First-principles data

crystal; symmetry; case; lab value; theory; remark; result
PbGe; P3m1; on the lattice of SnGe; -; r2SCAN meta-GGA; -; computed electronic band gap 0.00 eV
TiIrCu4; F-43m; -; -; WC; -; mean atomic volume 12.4 Å³ per atom
BaZnO2; P3_121; -; -; PBEsol+D3(BJ); -; computed E_g (direct) 2.337 eV
HgPbS2; P-4m2; -; -; WC; doubtful: the cell and its end members may not have kept one structure; ΔH_mix relative to HgS (F-43m) and PbS (F-43m) 30.41 meV per atom
Ba2La2O2Se3; C2/m; -; -; r2SCAN meta-GGA; doubtful; harmonic mean of the directional hole effective masses 0.710 m0
MgIn2GeN4; I-42m; -; -; HISS+SOC; -; computed electronic band gap 2.67 eV
SrCu2SiSe4; I-42m; -; -; BEEF-vdW; -; electron band mass 0.16 m0
Rb2TaNbO6; Imm2; -; -; DFT (PBEsol); -; computed E_g (direct) 2.149 eV
Ra2SeF2; I4/mmm; -; -; DFT (PBEsol); -; incompressibility 44 GPa
VSb2; I4/mcm; -; -; r2SCAN+D3(BJ); -; electronic density of states near the Fermi level (within about 0.2 eV) 0.695 states/eV per atom
C15 NbCo2; -; -; -; DFT (PBEsol); -; lowest zone-center optical phonon frequency (negative if imaginary) -79.39 cm-1
Pt3Ni2Au; P4/mmm; at 5 GPa; -; DFT (PBEsol); -; "unit-cell parameter a 2.718 Å; length of lattice vector c 11.06 Å; volumetric mass density 18.28 g/cc; average nearest-neighbor distance 2.592 Å; min. Pt–1NN distance 2.563 Å; distance from platinum to the furthest atom in its first coordination sphere 2.854 Å"
B2 IrAl; Pm-3m; -2.25% uniaxial strain along [001]; -; revTPSS; -; mean atomic volume 13.2 Å³ per atom
IrPdCuGa; F-43m; -; -; SOGGA; without LO-TO splitting; maximum zone-center phonon frequency (no LO-TO splitting) 224 cm-1
TiV2Ru; Immm; -; -; SOGGA; -; mean atomic volume 13.5 Å³ per atom
LiO2Cl; Cmcm; at 2 GPa; -; HSE06+D3; -; lowest zone-center optical phonon frequency (negative if imaginary) 47.66 cm-1
FeMo2Mn; F-43m; -; -; r2SCAN meta-GGA; -; mean atomic volume 13.8 Å³ per atom
SnMgSe2; P6_3mc; +0.8% uniaxial strain along [1-100]; -; rVV10; -; lowest zone-center optical phonon frequency (negative if imaginary) 20.02 cm-1
Li2PbGeS4; I-42m; -; a = 6.522, c = 7.76 Å (tetragonal, 173 K), density = 4.244 g/cm³ (tetragonal, 173 K, calculated from X-ray cell); HSE06 hybrid DFT; -; "unit-cell parameter a 6.507 Å; length of lattice vector c 7.867 Å; volumetric mass density 4.207 g/cc; average nearest-neighbor distance 2.378 Å"
Au2S; Pn-3m; -0.8% uniaxial strain along [111]; "unstrained Au2S (Pn-3m): a = 5.021 Å (diffraction); unstrained Au2S (cubic, Pn-3m): density = 11 g/cm³ (298 K)"; HSE06 hybrid DFT; -; "unit-cell parameter a 5.302 Å; volumetric mass density 9.492 g/cc; average nearest-neighbor distance 2.295 Å; min. S–1NN distance 2.294 Å; distance from sulfur to the furthest atom in its first coordination sphere 2.296 Å; ⟨ε_⊥⟩ 0.347 %"
NaPN2; Fd-3m; -; NaPN2 (I-42d): volume = 10.78 Å³/atom (diffraction); PET-OMat-S (machine-learned potential); -; mean atomic volume 12.7 Å³ per atom
Ga3BP4; R3m; -1% uniaxial strain along [0001]; -; GFN1-xTB (tight binding); -; "energy difference ΔE with respect to the unstrained lattice 0.959 meV per atom; uniaxial normal stress (compression negative) -1.538 GPa"
RbTaSCl4; C2; -1% biaxial strain in the (010) plane; -; DFT (PBEsol); -; "lowest zone-center optical phonon frequency (negative if imaginary) 34.36 cm-1; mean clamped-ion dielectric constant 3.797; polarization-averaged long-wavelength refractive index 1.948"
Mg5Zr3; I4/mmm; -; -; DFT (PBEsol); -; mean atomic volume 21.5 Å³ per atom